[DFT (r2SCAN)] WNbS2Te2, nanosheet (remark: doubtful): vacuum work function = 4.92 eV
[DFT (PBE)] rocksalt PbSe(110) slab, 11.0 Å film: surface energy γ = 0.41 J m-2
[DFT (LDA)] monoclinic Al5GaAs6(100) slab [C2/m], 20.0 Å film (remark: doubtful: it includes the strain energy of another functional's geometry): surface energy γ = 0.79 J m-2
[DFT (PBE)] monoclinic FeSbS(010) slab [P2_1/c], 11.7 Å film (remark: doubtful): E_vac − E_VBM = 4.76 eV
[DFT (PBEsol)] Ba2LaCu3O6 [P4/mmm], Sr substituting for Ba, 1 in 4: substitutional energy = -0.03 eV
[rev-vdW-DF2] GaSnTe2 [P4/mmm], (110) surface, 12.2 Å film (remark: doubtful: it includes the strain energy of another functional's geometry): surface energy γ = 0.29 J m-2
[DFT (r2SCAN)] Na3In2CoO6 [C2/m], (010) surface, 4.7 Å film: surface energy γ = 1.52 J m-2
[HSE06@PBE] ZrO2 [Pca21], (100) surface, 10.6 Å film: E_vac − E_CBM = 2.69 eV [observed: ZrO2 (phase not stated): electron affinity = 2.07 eV]
[DFT (PBEsol)] zincblende BSb: B0 = 106 GPa
[DFT (PBEsol)] rhombohedral ordered Cd0.5Zn0.5S0.5Se0.5(11-20) slab [R3m], 6.1 Å film: E_vac − E_CBM = 3.96 eV
[DFT (PBE)] monoclinic CoMo2S4(010) slab [C2/m], 8.0 Å film: surface energy γ = 0.85 J m-2
[DFT (r2SCAN)] Mg3ZnGe4O12 [C2] (remark: doubtful: it includes the strain energy of another functional's geometry): ΔHf = -2.21 eV atom⁻¹
[DFT (PBE)] orthorhombic NbTa2C3(001) slab [Immm], 14.3 Å film: surface energy γ = 3.31 J m-2
[DFT (LDA)] rutile-type SiO2, Si-site Sb, 1 in 8 (remark: doubtful: it includes the strain energy of another functional's geometry): substitutional energy = 7.92 eV
[DFT (PBEsol)] LiF(001) slab, 4.0 Å film: surface energy γ = 0.35 J m-2 [observed: LiF (Fm-3m): surface energy = 0.34 J/m² (single crystal, solid-vapour)]
[AM05] orthorhombic TaCuS3 [Pnma]: calculated largest gap near EF = 0.451 eV, calculated E_gap (HOMO-LUMO) = 0.451 eV [observed: optical gap = 1.0 eV (roughly, at an unstated temperature, by diffuse reflectance, on a powder)]
[DFT (PBEsol)] trigonal ordered Ga0.25Al0.75N(11-20) slab [P3m1], 6.3 Å film: E_vac − E_VBM = 5.88 eV
[DFT (PBEsol)] CO2 [P6222]: ΔHf = -0.71 eV atom⁻¹
[DFT (r2SCAN)] monoclinic NiRuMo(001) slab [C2/m], 12.0 Å film: mean nearest-neighbour distance = 2.517 Å, distance between the top and bottom atomic planes of the slab = 10.18 Å, shortest interatomic distance = 2.458 Å
[HSE06@PBE] GaN(10-10) slab, 8.4 Å film: E_vac − E_CBM = 3.88 eV [observed: electron affinity = 4.06 eV ((10-10) face, scanning tunnelling spectroscopy in vacuum)]
[DFT (PBEsol)] tetragonal CuAl [P4/mmm]: density of states N(E) averaged over approximately EF ± 0.2 eV = 0.329 states/eV per atom, average vF = 9.300 10⁵ m/s
[hybrid DFT (HSE06)] orthorhombic RuTiO4(010) slab [Cmmm], 6.6 Å film (remark: doubtful: this k-mesh is coarse for a metal): E_vac − E_VBM = 6.27 eV
[DFT (PBEsol)] CoNiAl2 [P4/mmm], (110) surface, 8.2 Å film: total magnetic moment per atom = 0.03 μB per atom
[DFT (PBEsol)] cubic AlCuRu [F-43m]: volume per atom = 14.7 Å^3/atom